Crystal, Symmetry, System, Functional, Remark, Result, experiment
TaLuO4, "Pc, no. 7", -, DFT-LDA, doubtful, mean distance between the lutetium site and the 7 closest atoms 2.232 angstrom, -
ordered AlP0.5As0.25Sb0.25, "R3m, no. 160", -, DFT (PBE), -, formation energy per atom -0.42 eV/atom, -
ordered ZnS0.5Se0.5, "P3m1, no. 156", under biaxial strain of +3% in the (0001) plane, SevenNet-0 (machine-learned potential), -, mean atomic volume 22.8 Å^3/atom, -
ordered Hf0.25Ti0.75O2, "Cm, no. 8", "(100) biaxial strain, ε∥ = -1.5%, ε⊥ = 0", DFT (PBE), doubtful, me* 2.19 m_e, -
ordered In4Ge0.5Si0.5O8, "P-1, no. 2", -, DFT (PBEsol), doubtful, orientationally averaged effective hole mass (harmonic average) 5.230 m_e, -
ordered Ge0.875Si0.125C, "P3m1, no. 156", "(0001) biaxial strain, ε∥ = +1.6%, ε⊥ = 0", rev-vdW-DF2, -, mean nearest-neighbour (NN) spacing 1.906 angstrom; shortest Si nearest-neighbour distance 1.855 angstrom; longest Si–neighbour distance in the first coordination sphere 1.909 angstrom, -
ZnSn2CuO4, "I4mm, no. 107", -, PBE+D3, -, formation energy per atom -0.92 eV/atom, -
ordered PdGe0.5Si0.5, "P21, no. 4", under biaxial strain of +1.2% in the (001) plane, DFT (PBEsol), -, longest Pd–neighbour distance in the first coordination sphere 3.075 angstrom; strain perpendicular to the (001) plane -2.131 %, -
SnO, Pmn21, -3% biaxial strain in the (010) plane, rVV10, -, orientationally averaged effective hole mass (harmonic average) 0.921 m_e; strain energy per atom 9.187 meV/atom; mean biaxial stress (tension positive) -2.512 GPa, -
KEuPt2As2, P-3m1, -, DFT (PBEsol), -, magnetization M 1.07 Bohr magnetons per atom, -
CoPtAl, F-43m, -, DFT (PBEsol), -, crystallographic density Dx 9.831 g/cc; mean nearest-neighbour (NN) spacing 2.489 angstrom; cell parameter a 5.747 angstrom; mean distance between the platinum site and the 8 closest atoms 2.489 angstrom, -
rhombohedral BiFeO3, R3c, at 5 GPa, mBJ, -, "calculated direct gap Eg,dir 2.386 eV", -
PtCoGeSi, "Pmn21, no. 31", -, SevenNet-0 (machine-learned potential), -, bulk modulus K 147 GPa, -
Ir3TiSi3Ge, "Pm, no. 6", -, DFT (PBE), -, crystallographic density Dx 10.60 g/cc; mean nearest-neighbour (NN) spacing 2.441 angstrom; cell parameter a 5.526 angstrom; unit cell dimension b 3.556 angstrom; c-axis length 6.228 angstrom; interaxial angle β in the conventional cell 90.36 deg, -
Al2SeS, P-6m2, at 2 GPa, PBE+D3(BJ), -, cell parameter a 3.597 angstrom; c-axis length 15.47 angstrom; crystallographic density Dx 3.161 g/cc; mean nearest-neighbour (NN) spacing 2.365 angstrom; shortest Al nearest-neighbour distance 2.319 angstrom; longest Al–neighbour distance in the first coordination sphere 2.550 angstrom, -
FeYGeO5, "P1, no. 1", -, PBE+U, -, magnetization M 0.21 Bohr magnetons per atom, -
Fe5Si3, "P63/mcm, no. 193", under biaxial strain of -2% in the (0001) plane, RPBE, -, calculated band gap Eg 0.00 eV, "unstrained Fe5Si3 (P63/mcm): band gap = 0 eV (metallic, no gap)"
PdPtFe2, "Cmmm, no. 65", 2 GPa, PET-OMat-S (machine-learned potential), -, mean atomic volume 12.8 Å^3/atom, -
SrCaSn2O6, Imm2, -, DFT-LDA, -, cell parameter a 5.636 angstrom; unit cell dimension b 7.910 angstrom; c-axis length 5.646 angstrom; crystallographic density Dx 6.085 g/cc; mean nearest-neighbour (NN) spacing 2.109 angstrom, -
Sr2ZrTiO6, I4/m, -, r2SCAN meta-GGA, -, cell parameter a 5.642 angstrom; c-axis length 8.104 angstrom; crystallographic density Dx 5.281 g/cc; mean nearest-neighbour (NN) spacing 2.107 angstrom; shortest Ti nearest-neighbour distance 1.964 angstrom; longest Ti–neighbour distance in the first coordination sphere 1.968 angstrom, -
monoclinic NaOH, -, under biaxial strain of -2% in the (001) plane, DFT (PBE), -, mean atomic volume 10.8 Å^3/atom, unstrained NaOH (P21/m): volume = 10.98 Å³/atom (diffraction)
WO3, "P4/nmm, no. 129", under biaxial strain of -0.8% in the (001) plane, WC, -, mean atomic volume 13.9 Å^3/atom, unstrained WO3 (P4/nmm): volume = 13.83 Å³/atom (diffraction)
NbScP2Cl2, "P-6m2, no. 187", -, PBE+D3(BJ), -, mean atomic volume 18.8 Å^3/atom, -
BiSnSbTe4, -, 2D slab, HSE06 hybrid DFT, "doubtful: the step to a band edge, which was taken from another method's bands, may not hold here", calculated band gap Eg 0.81 eV, -
ordered Ta0.5Nb0.5C, "P-3m1, no. 164", -, r2SCAN meta-GGA, -, formation energy per atom -0.36 eV/atom, -
NiCo5Fe6, "Pmmm, no. 47", -, MACE-MPA-0 (machine-learned potential), -, bulk modulus K 201 GPa, -
GeY2S4, I-4m2, +1.5% uniaxial strain along [001], DFT (PBE), -, mean atomic volume 24.1 Å^3/atom, -
alpha-Li2O, -, under biaxial strain of +2.4% in the (001) plane, DFT (PBE), -, calculated band gap Eg 4.78 eV, unstrained Li2O (Fm-3m): band gap = 8.0 eV (single crystal)
rock salt MgO, -, -, PET-OMat-S (machine-learned potential), -, bulk modulus K 153 GPa, "bulk modulus = 162.8 GPa (single crystal, adiabatic, ultrasonic)"
HfSSe, "P3m1, no. 156", -, r²SCAN+D3(BJ), -, bulk modulus K 37 GPa, -
half-Heusler TaFeSb, F-43m, -, PET-OMat-S (machine-learned potential), -, frequency of the lowest Γ-point optical mode (negative values denote imaginary frequencies) 173.5 cm⁻¹, -
In3AgRhGd, "Pmma, no. 51", -, PBE+U, -, max. atomic spin moment ms 6.950 μB, -